[DFT-r2SCAN] scheelite-type PbWO4 (remark: of the electrons alone, at long wavelengths): real part of the refractive index = 2.14, optical birefringence = 0.0620 [lab value: refractive index 2.269 (stolzite, at 589 nm), size of the birefringence 0.08 (stolzite, at 589 nm)]
[r2SCAN+D3] CsPbI2Br (space group Pnma): lattice parameter a = 8.978 Å, b = 11.625 Å, unit-cell edge length c = 8.605 Å
[revPBE] CaV2O6 (space group C2/m, no. 12) (remark: it relaxed far from the starting structure): E_f = -2.51 eV atom⁻¹ [lab value: formation enthalpy -2329.3 kJ/mol (single crystal, 298 K)]
[evGW0] B1 BaSe, at the r2SCAN+rVV10 geometry: calculated minimum direct band gap = 4.01 eV [lab value: smallest direct gap 3.66 eV (NaCl type, single crystal, 2 K, direct gap at X point)]
[DFT-r2SCAN] USi3 (space group Pm-3m, no. 221): cell volume per atom = 16.3 Å^3/atom [lab value: volume 16.36 Å³/atom (diffraction)]
[r2SCANh] NbFeSb (space group F-43m): calculated minimum direct band gap = 2.03 eV
[DFT (LDA)] stannite-type Cu2ZnGeSe4: E_f = -0.33 eV atom⁻¹
[AM05] zinc-blende InAs (space group F-43m): K0 = 53 GPa [lab value: bulk modulus 58 GPa (cubic)]
[MS2] Re3B (space group Cmcm) (remark: from a calculation that gave no moduli): elastic stiffness coefficient c11 = 634 GPa, elastic stiffness coefficient c12 = 291 GPa, elastic stiffness coefficient c13 = 280 GPa, elastic stiffness coefficient c33 = 603 GPa, elastic stiffness coefficient c44 = -43.4 GPa, elastic stiffness coefficient c66 = 251 GPa
[rev-vdW-DF2] Ba2TiO4 (space group P21/c): lattice parameter a = 6.137 Å, b = 7.671 Å, unit-cell edge length c = 11.834 Å, lattice angle β = 117.48 degrees
[PBE+D3] tetragonal ADA (NH6AsO4): lattice parameter a = 7.580 Å, unit-cell edge length c = 7.892 Å [lab value: a = 7.702, c = 7.715 Å (diffraction)]
[revPBE] B2 ZrCo (space group Pm-3m): spin moment per Zr atom = 0.08 μ_B, spin moment per Co atom = 1.14 μ_B
[DFT-PBE] alpha-Ta2C (space group P-3m1): lattice parameter a = 3.122 Å, unit-cell edge length c = 4.962 Å [lab value: a = 3.094, c = 4.918 Å]
[PBE0] ZrSe3 (space group P21/m, no. 11), at the r2SCAN+rVV10 geometry: calculated minimum direct band gap = 2.02 eV
[BEEF-vdW] D022 VPt3 (space group I4/mmm, no. 139): E_f = -0.43 eV atom⁻¹ [lab value: formation enthalpy -110 kJ/mol (direct synthesis calorimetry at 1473 K)]
[HSEsol] alpha-BiB3O6 (space group C2): cell volume per atom = 11.3 Å^3/atom [lab value: volume 11.13 Å³/atom (diffraction)]
[optB86b-vdW] kalininite (ZnCr2S4): lattice parameter a = 9.946 Å [lab value: a = 9.983 Å (cubic spinel, powder, 300 K, X-ray diffraction)]
[BLYP] chalcopyrite ZnSiP2 (space group I-42d, no. 122): calculated minimum direct band gap = 1.64 eV [lab value: smallest direct gap 2.96 eV (300 K, electroreflectance)]
[LAK] La3LuSe6 (space group Pnnm, no. 58): cell volume per atom = 28.6 Å^3/atom [lab value: volume 26.68 Å³/atom (193 K, diffraction)]
[PBE+D3] GaV4S8 (space group F-43m): E_f = -0.98 eV atom⁻¹
[r2SCANh] CsInTe2 (space group C2/c, no. 15), at the r2SCAN+rVV10 geometry: calculated minimum direct band gap = 2.45 eV
[r2SCAN0] MgBr2 (space group P-3m1): E_f = -1.80 eV atom⁻¹ [lab value: formation enthalpy -517 kJ/mol (trigonal)]
[vdW-DF-cx] RbSc(SeO3)2 (space group P63mc, no. 186): lattice parameter a = 5.646 Å, unit-cell edge length c = 11.886 Å [lab value: a = 5.593, c = 12.233 Å (298 K, diffraction)]
[G0W0@r2SCAN with spin-orbit coupling] trirutile NiTa2O6, geometry optimized at the r²SCAN+U level: calculated E_gap = 3.90 eV